Simulation summary

Crystal  Space group  Case  Method  Result  expt.
In₅GaSb₆  P3m1  external pressure of 2 GPa  r2SCAN  unit cell dimension a 4.512 angstrom; c-axis lattice parameter 22.36 angstrom; calculated density 5.791 g/cm^3; mean nearest-neighbour distance 2.756 angstrom; minimum first-shell coordination distance d_min of Ga 2.649 angstrom; longest Ga–X distance (X = first-shell neighbor) 2.717 angstrom  -
V₃Cr₄  R-3  external pressure of 5 GPa  r2SCAN  unit cell dimension a 10.71 angstrom; c-axis lattice parameter 4.964 angstrom; calculated density 7.285 g/cm^3; mean nearest-neighbour distance 2.464 angstrom; minimum first-shell coordination distance d_min of Cr 2.459 angstrom; longest Cr–X distance (X = first-shell neighbor) 2.505 angstrom  -
CdSbO2F  P21/m  -  HSE06+D3  unit cell dimension a 5.394 angstrom; unit-cell parameter b 3.930 angstrom; c-axis lattice parameter 7.456 angstrom; calculated density 6.051 g/cm^3; mean nearest-neighbour distance 2.058 angstrom; lattice parameter β (conventional cell) 98.05 °  -
Cu2CdSiS4  Pmn21  at 7.5 GPa  HSE06  unit cell dimension a 7.453 angstrom; unit-cell parameter b 6.278 angstrom; c-axis lattice parameter 6.121 angstrom; calculated density 4.590 g/cm^3; mean nearest-neighbour distance 2.184 angstrom; minimum first-shell coordination distance d_min of Cd 2.482 angstrom  Cu2CdSiS4 (Pmn21): a = 7.6, b = 6.48, c = 6.25 Å (diffraction, on the paper's own axes); Cu2CdSiS4 (orthorhombic, Pmn21) at ambient pressure: density 4.27 g/cm³ (X-ray density)
CdHg₃MgSe₅  Imm2  -  r2SCAN  unit cell dimension a 4.351 angstrom; unit-cell parameter b 4.351 angstrom; c-axis lattice parameter 30.42 angstrom; calculated density 6.538 g/cm^3; mean nearest-neighbour distance 2.641 angstrom; minimum first-shell coordination distance d_min of Cd 2.657 angstrom  -
In₆AlGaPtO₈  F-43m  -  r2SCAN  unit cell dimension a 9.990 angstrom; calculated density 7.386 g/cm^3; mean nearest-neighbour distance 2.033 angstrom  -
calcium telluride  Pm-3m  -  HSE06  unit cell dimension a 3.917 angstrom; calculated density 4.634 g/cm^3; mean nearest-neighbour distance 3.392 angstrom; minimum first-shell coordination distance d_min of Te 3.392 angstrom; longest Te–X distance (X = first-shell neighbor) 3.392 angstrom  CaTe (B1, Fm-3m): density 4.33 g/cm³
delta-Sb₂Te  -  -  r2SCAN+D3(BJ)  unit cell dimension a 4.308 angstrom; c-axis lattice parameter 17.76 angstrom; calculated density 6.476 g/cm^3; mean nearest-neighbour distance 2.981 angstrom; minimum first-shell coordination distance d_min of Te 3.004 angstrom; longest Te–X distance (X = first-shell neighbor) 3.165 angstrom  a = 4.272, c = 17.633 Å